DFT results

Crystal, Symmetry, Case, Functional, Remark, Result, expt.
HfN, P6_3/mmc, -, PET-OMAD-S (machine-learned potential), -, lowest optical phonon frequency at Γ (imaginary shown as negative) 124.0 1/cm, -
WTiSSe3, P3m1, (0001) in-plane biaxial strain of -3%, PBE+D3(BJ), -, strain along the (0001) plane normal 1.470 %, -
ScP2S4I, P4/mmm, under an applied pressure of 3 GPa, SCAN, -, density of states within about 0.2 eV of the Fermi energy 0.248 states/eV per atom, -
HfSiO4, Cmmm, +3% shear strain between [010] and [100], HSE06@PBE, -, computed band gap 3.79 eV, unstrained HfSiO4 (amorphous): band gap 6.0 eV
MgMnTe2, P-4m2, -, PBE, -, cell parameter a 4.519 Å; c-axis length 6.395 Å; calculated density 4.252 g/cm3; average nearest-neighbor distance 2.747 Å, -
CaAl2HfO6, Imm2, under an applied pressure of 9 GPa, PBEsol, -, mean atomic volume 9.5 Å^3/atom, -
SnGe, I-4m2, at 2 GPa, r²SCAN, -, mean atomic volume 22.4 Å^3/atom, -
NaBiZr2O6, R3, (10-10) in-plane biaxial strain of +2%, r²SCAN, -, mean atomic volume 14.0 Å^3/atom, -
NiFe2, Fm-3m, -, PBEsol, -, "calculated density 7.208 g/cm3; average nearest-neighbor distance 2.336 Å; cell parameter a 5.395 Å; ⟨d_NN⟩ (Fe site, 4-fold coordination) 2.336 Å", -
Zn5C2Te, P-62m, (0001) in-plane biaxial strain of -1%, PBE+D3, -, mean atomic volume 16.2 Å^3/atom, -
ZnSiN2, P3m1, "+2.25% (0001) biaxial strain, out-of-plane dimension fixed", GW (G0W0 from PBE), -, computed band gap 1.18 eV, -
altaite (PbTe), -, +2% strain applied along the [001] axis, revPBE, -, computed minimum direct band gap 0.891 eV, "unstrained PbTe (rocksalt, Fm-3m): smallest direct gap 0.32 eV (300 K)"
ordered Sb2Se1.5Te1.5, P-1, -, r2SCAN+rVV10, doubtful: it includes the strain energy of another functional's geometry, ΔH_f -0.19 eV/atom, -
InGaO3, R3c, -, HSE06@PBE, -, computed minimum direct band gap 3.349 eV, "InGaO3 (β-Ga2O3 type, C2/m): band gap 3.3 eV (approximate)"
PbSnPSb, R3m, -, revPBE+D3(BJ), doubtful, hole conductivity effective mass (directional harmonic mean) 0.272 m0, -
WRuIrCo, Pmmm, -0.75% strain applied along the [100] axis, PBE, -, density of states within about 0.2 eV of the Fermi energy 0.513 states/eV per atom; mean Fermi speed 4.755 10⁵ m/s, -
BeLa2Sb2Te, P-6m2, -, PBE, -, mean atomic volume 39.1 Å^3/atom, -
ordered Mg0.4Zn0.6O, Cm, (001) in-plane biaxial strain of +1.2%, PBEsol, doubtful, hole conductivity effective mass (directional harmonic mean) 0.748 m0, -
Ba2SnO4, Pnma, -, PBEsol, -, ΔH_f -2.31 eV/atom, -
Ir2Cu, P4/mmm, -, PET-OMat-S (machine-learned potential), -, G_H 63.45 GPa; Young's modulus E in the Hill approximation 173.0 GPa; elastic stiffness c11 350.3 GPa; elastic stiffness c12 94.49 GPa; elastic stiffness c13 199.2 GPa; elastic stiffness c33 217.6 GPa, -
antifluorite Mg2Sn, Fm-3m, under an applied pressure of 1.5 GPa, r²SCAN, -, computed band gap 0.24 eV, "Mg2Sn (antifluorite, Fm-3m) at ambient pressure: band gap 0.33 eV (0 K)"
PtSe2, -, nanosheet, HSE06, -, valence band maximum below the vacuum level 6.22 eV, -
berndtite (SnS2), P-3m1, -2.4% strain applied along the [1-100] axis, HSE06@PBE, -, computed minimum direct band gap 2.673 eV, unstrained SnS2 (P-3m1): smallest direct gap 2.88 eV (optical measurement)
Nb6CN2, P312, -, SevenNet-0 (machine-learned potential), -, B_0 269 GPa, -
CuNi3In2, P-6m2, (0001) in-plane biaxial strain of -1%, PBEsol, doubtful, direction-averaged in-plane stress σ_ip (positive for tension) -2.796 GPa, -
HgIn2As2Br2, C2, -, PW91, -, hole conductivity effective mass (directional harmonic mean) 0.636 m0, -
ReSSe, P-1, -, PET-OMat-S+D3(BJ) (machine-learned potential), -, mean atomic volume 19.2 Å^3/atom, -
SnZnO2, P3m1, -, MACE-MPA-0 (machine-learned potential), doubtful: it relaxed to a cell whose proportions differ from the given one's by over 8%; without LO-TO splitting, maximum zone-center phonon frequency (no LO-TO splitting) 456 1/cm, -
Ru3Ir, Pmm2, -, PBE, -, mean atomic volume 13.9 Å^3/atom, -
Mn2FeCo9, P4/mmm, -, MEAM (force field), -, elastic stiffness c44 98.82 GPa, -
IrRh2NiAl4, Pmm2, -, PBEsol, -, density of states within about 0.2 eV of the Fermi energy 0.416 states/eV per atom, -
In6Te7, P2_1/m, under an applied pressure of 6 GPa, PET-OMat-S (machine-learned potential), -, mean atomic volume 28.0 Å^3/atom, -